Computed values

Ga2SeTe2, two-dimensional structure, on the lattice of Sb2SeTe2
functional: HSEsol
remark: doubtful: this k-mesh is coarse for a metal
work function: 5.81 eV

NbVO4 (P-421m), no spin
functional: AM05
remark: doubtful: it includes the strain energy of another functional's geometry
energy relative to the ferromagnetic start: 229.5 meV per V atom

Ti2SrBaO6 (I4mm), +1.2% biaxial strain in the (001) plane
functional: DFT-PBE
remark: doubtful
hole mass (harmonic mean over directions): 1.213 m_e

alpha′-FeCo
functional: DFT-PBEsol
elastic constant C12: 177.3 GPa
largest spin moment on one atom: 2.715 μB
Poisson's ratio (Hill average): 0.301
longitudinal speed of sound in a polycrystal: 6.312 km/s
transverse speed of sound in a polycrystal: 3.366 km/s
elastic Debye temperature: 503.9 K
experiment: ordered moment 3 μB (B2, for Fe, ordered alloy, approximate value, polarised neutron diffraction)

Rh2O3 (R-3c), +1.5% biaxial strain in the (10-10) plane
functional: DFT-PBE
volume: 11.1 Å³/atom

AuLa4LiO8 (Cmmm), +4.5% uniaxial strain along [001]
functional: HSE06@PBE
calculated band gap: 3.35 eV

Li3AuBr4 (I4/mmm)
functional: DFT-PBE
lattice constant a: 5.471 Å
lattice constant c: 12.10 Å
density: 4.926 g/cm³
mean distance to the nearest neighbour: 2.740 Å

B2Al2N3P (Pmm2)
functional: DFT (LDA)
density of states within about 0.2 eV of the Fermi level: 0.172 states/eV per atom

Sn3C2Ge (P3m1), -1.2% biaxial strain in the (0001) plane
functional: DFT-PBEsol
lattice constant a: 3.704 Å
lattice constant c: 19.34 Å
density: 6.542 g/cm³
mean distance to the nearest neighbour: 2.254 Å
shortest distance from C to its first shell of neighbours: 2.184 Å
longest distance from C to its first shell of neighbours: 2.240 Å

hexagonal Gd2O3
functional: DFT-PBE
bulk modulus: 133 GPa
experiment: Gd2O3 (C-type cubic, Ia-3): bulk modulus 188 GPa (B0' fixed at 4)

MoWSe4 (P-6m2), +4.5% biaxial strain in the (0001) plane, other dimensions held
functional: GFN1-xTB (tight binding)
remark: without LO-TO splitting
highest zone-center phonon frequency: 284 cm-1

HfTa2NbC4 (I4/mmm), +1.5% biaxial strain in the (110) plane
functional: DFT-PBEsol
volume: 11.5 Å³/atom

Al2Ni3Ti3 (Pm), +1% uniaxial strain along [001]
functional: MEAM (force field)
volume: 13.9 Å³/atom

Na2Mg3P2S (P4/mmm), -0.8% biaxial strain in the (001) plane
functional: SevenNet-0 (machine-learned potential)
energy relative to the unstrained cell: 0.869 meV/atom
mean in-plane stress, positive in tension: -0.926 GPa

body-centered tetragonal ZnO
functional: DFT-PBE
calculated band gap: 0.82 eV
experiment: ZnO (P63mc): band gap 3.2 eV (300 K)

GaInSe3 (P63/mmc)
functional: DFT-PBE
formation energy: -0.38 eV/atom

TaK3O8 (I-42m), +0.75% biaxial strain in the (001) plane
functional: r²SCAN+D3(BJ)-ATM
energy relative to the unstrained cell: 0.557 meV/atom
mean in-plane stress, positive in tension: 0.812 GPa

HfSi2C3 (P3m1)
functional: DFT (LDA)
formation energy: -0.07 eV/atom

Al2InB2N5 (R3m)
functional: DFT (LDA)
remark: doubtful: it includes the strain energy of another functional's geometry
formation energy: -0.90 eV/atom

AlSc4N5 (Immm)
functional: DFT-PBEsol
volume: 10.7 Å³/atom

BaCl2 (Pnma), -3.6% biaxial strain in the (001) plane
functional: PET-OMAD-S+D3(BJ) (machine-learned potential)
volume: 26.2 Å³/atom
experiment: unstrained BaCl2 (Pnma): volume 29.24 Å³/atom (diffraction)

Ga4SbAs3 (P-43m), -1.5% uniaxial strain along [110]
functional: SCAN
remark: doubtful: the gap is so narrow that the bands may be crossed or inverted
calculated smallest direct gap: 0.111 eV
experiment: GaAs0.75Sb0.25 (alloy, F-43m): band gap 1.08 eV (film, 300 K, photoemission)

NiPd (P-3m1), -3% biaxial strain in the (0001) plane
functional: DFT-PBEsol
density of states within about 0.2 eV of the Fermi level: 1.826 states/eV per atom
mean Fermi velocity: 2.373 10⁵ m/s
spin polarisation near the Fermi level: -70.11 %
largest spin moment on one atom: 0.776 μB
energy relative to the unstrained cell: 25.37 meV/atom
mean in-plane stress, positive in tension: -11.91 GPa

NbTa2SbO10 (Pmm2)
functional: DFT-PBEsol
hole mass (harmonic mean over directions): 1.859 m_e